First-principles data

We ran HSE06 on a 2D slab of InSbSTe₂ and found that its calculated band gap is 0.97 eV. When MgZnCd₃O₅ [#8] is calculated with PBE+D3(BJ), the calculated band gap is 0.30 eV. When SnGe₂O₆ [#5] is calculated with optB86b-vdW, the calculated band gap is 2.42 eV. We ran LDA (VWN) on FeCo₃ [#47] and found that its calculated band gap is 0.00 eV. We ran PBE on In₂GaAlAs₄ [#8] (remark: doubtful: the gap is so narrow that the bands may be crossed or inverted) and found that its calculated band gap is 0.04 eV. When the monoclinic GaAlO₃(100) surface (5.9 Å film) is calculated with HSE06@PBE, the calculated band gap is 5.00 eV. In experiments on GaAlO3 (alloy, R-3c), the band gap is 6.45 eV (film, XPS energy-loss onset). When the NbVO₅(010) surface [#8] (7.4 Å film) is calculated with PBE0+D3(BJ)-ATM, the calculated band gap is 4.23 eV. We ran HSE06@PBE on the (11-20) surface of Cd2SeTe [R3m] (8.9 Å film) and found that its calculated band gap is 2.04 eV. When the CaC₂-II(010) surface [#15] (4.1 Å film) is calculated with PBE, the calculated band gap is 3.37 eV. When Ta₂TiC₃ [#71] is calculated with WC, the calculated band gap is 0.00 eV. When the hexagonal-diamond Ge(101̄0) surface [#194] (17.3 Å film, hydrogen-capped) is calculated with PBEsol, the calculated band gap is 0.31 eV. When wurtzite AgBr is calculated with PBEsol, the calculated band gap is 0.91 eV. As measured, AgBr (Fm-3m) has a band gap of 2.8 eV (probably optical gap).